Li2Se (Fm-3m): calculated and measured properties

Lattice constant a. Calculations give 5.858 Å with DFT-LDA. In the lab it is 6.017 Å (295 K), 6.01 Å (cF12), 6.02 Å (anti-fluorite, 298 K) and 6.002 Å (antifluorite).

Volume. Calculations give 18 Å³/atom with PET-OMat-S (machine-learned potential), 18.44 Å³/atom with PW91 and 16.75 Å³/atom with DFT-LDA. Measurements give 18.05 Å³/atom (diffraction).

Density. Calculations give 3.068 g/cm³ with DFT-LDA. Measurements give 2.91 g/cm³ and 2.83 g/cm³ (fluorite, X-ray).

Formation energy. Calculations give -1.274 eV/atom with PET-OMat-S (machine-learned potential), -1.324 eV/atom with PW91 and -1.31 eV/atom with DFT-LDA. In the lab it is -420.1 kJ/mol, or -1.451 eV/atom (formation enthalpy, 298 K) and -434.1 kJ/mol, or -1.5 eV/atom (formation enthalpy, 298 K, average of two measurements, calorimetry).